Simulation summary

DFT-PBEsol run on K6H4ClF (C2/m) (remark: doubtful) finished: hole eff. mass (directional harmonic avg.) = 2.847 mₑ
r2SCAN+rVV10 run on α-SnSe, +1.5% [001] uniaxial strain, lateral dimensions fixed finished: hole eff. mass (directional harmonic avg.) = 0.339 mₑ, total energy per atom referenced to zero strain = 0.555 meV/atom, longitudinal stress in uniaxial tension (+) or compression (−) = 0.481 GPa [experiment: unstrained SnSe (orthorhombic Pnma (layered, black-phosphorus-like)): hole mass 0.2 m_e (Shubnikov-de Haas oscillations)]
rVV10 run on C3H9ClSi (P2_1/m) (remark: doubtful) finished: hole eff. mass (directional harmonic avg.) = 1.883 mₑ
DFT-HSE06 run on CsRb2PO4 (I-42m) (remark: doubtful: two programs disagree under PBEsol) finished: hole eff. mass (directional harmonic avg.) = 4.457 mₑ
AM05 run on CaIn2BaCl6 (R3) finished: hole eff. mass (directional harmonic avg.) = 3.008 mₑ
DFT (LDA) run on Cd2BeS2Se (Imm2) finished: hole eff. mass (directional harmonic avg.) = 0.303 mₑ
DFT-r2SCAN run on Rh2BiAsS2 (P2_1) finished: hole eff. mass (directional harmonic avg.) = 0.400 mₑ
r2SCAN+D3(BJ) run on Al2SeS (R3m) finished: hole eff. mass (directional harmonic avg.) = 0.596 mₑ
BEEF-vdW run on In2S3 (R-3c), applied [11-20]–[1-100] shear of +3.6% (remark: doubtful) finished: hole eff. mass (directional harmonic avg.) = 0.697 mₑ
SCAN run on CdMnS2 (Cm), -0.5% isotropic strain within the (100) plane (remark: doubtful) finished: hole eff. mass (directional harmonic avg.) = 0.665 mₑ
rMS-RPBEl run on CdIn2SiO6 (R3) (remark: doubtful) finished: hole eff. mass (directional harmonic avg.) = 2.563 mₑ
PBEsol+D3(BJ) run on HBr phase III, +2.4% isotropic strain within the (001) plane finished: hole eff. mass (directional harmonic avg.) = 1.354 mₑ
DFT-HSE06 run on Ni2VTaO6 (R3) finished: hole eff. mass (directional harmonic avg.) = 2.792 mₑ, maximum spin magnetic moment on a single atom = 1.726 μ_B
vdW-DF-cx run on ZrTiNi2Si2 (P-4m2), lattice parameters set to ZrTiPt2Si2 values finished: hole eff. mass (directional harmonic avg.) = 0.843 mₑ
rev-vdW-DF2 run on Bi4In4Se8TeS3 (Pm) finished: hole eff. mass (directional harmonic avg.) = 0.289 mₑ
DFT-PBEsol run on Rb2K2Zn2SiGe (Cm), Cm ordered phase, 67% dissimilar pairs finished: hole eff. mass (directional harmonic avg.) = 1.091 mₑ, energy relative to the ordered Amm2 structure = 0.078 meV/atom
DFT-r2SCAN run on ScInGaAlAs4 (Pm), at 1 GPa finished: hole eff. mass (directional harmonic avg.) = 0.190 mₑ
DFT-PBEsol run on BaAl2ZrO6 (R32), at 6 GPa finished: hole eff. mass (directional harmonic avg.) = 1.001 mₑ
DFT (LDA) run on SrBi2S4 (Cmcm) (remark: doubtful) finished: hole eff. mass (directional harmonic avg.) = 0.320 mₑ
DFT-r2SCAN run on hexagonal perovskite BaNiO3, -1% isotropic strain within the (11-20) plane finished: hole eff. mass (directional harmonic avg.) = 2.041 mₑ, total energy per atom referenced to zero strain = 2.185 meV/atom, direction-averaged in-plane stress σ_ip (positive for tension) = -2.371 GPa
DFT-r2SCAN run on Ba3As2P (P-62m) (remark: doubtful) finished: hole eff. mass (directional harmonic avg.) = 0.772 mₑ
DFT-r2SCAN run on orthorhombic Ta3N5, +3% [100] uniaxial strain, lateral dimensions fixed finished: hole eff. mass (directional harmonic avg.) = 0.586 mₑ, total energy per atom referenced to zero strain = 14.12 meV/atom, longitudinal stress in uniaxial tension (+) or compression (−) = 11.86 GPa
rev-vdW-DF2 run on Sn3Pt2S10 (P-3m1) (remark: doubtful: the gap is so narrow that the bands may be inverted) finished: hole eff. mass (directional harmonic avg.) = 0.981 mₑ
DFT (LDA) run on Tl2SCl4Br2 (I4/mmm) (remark: doubtful) finished: hole eff. mass (directional harmonic avg.) = 0.803 mₑ
r2SCAN+SOC run on C24H56BiI9N4 (P-1), -1.5% uniaxial strain along [010] finished: hole eff. mass (directional harmonic avg.) = 3.726 mₑ
vdW-DF-cx run on C10H8BrN3O2 (P2_1/m), -2% isotropic strain within the (001) plane (remark: doubtful) finished: hole eff. mass (directional harmonic avg.) = 4.000 mₑ
DFT-r2SCAN run on Cu2AgAsSeS3 (Cm) (remark: doubtful: the gap is so narrow that the bands may be inverted) finished: hole eff. mass (directional harmonic avg.) = 0.172 mₑ
DFT-r2SCAN run on Y4Ta2O11 (P-1) (remark: doubtful) finished: hole eff. mass (directional harmonic avg.) = 3.705 mₑ
DFT-PBEsol run on Sr3Ge2O7 (I4/mmm), uniaxially strained by +1.5% along [110] finished: hole eff. mass (directional harmonic avg.) = 1.365 mₑ, total energy per atom referenced to zero strain = 1.919 meV/atom, longitudinal stress in uniaxial tension (+) or compression (−) = 3.583 GPa
SG4 run on NaTaO3 (Pnma), at 3 GPa finished: hole eff. mass (directional harmonic avg.) = 2.088 mₑ
r2SCAN+rVV10 run on CaOF (C2/m), +3.6% (001) biaxial strain, out-of-plane dimension fixed (remark: doubtful) finished: hole eff. mass (directional harmonic avg.) = 6.970 mₑ
rVV10 run on CoC4N2H4Br2 (Cmmm) (remark: doubtful: the gap is so narrow that the bands may be inverted) finished: hole eff. mass (directional harmonic avg.) = 1.136 mₑ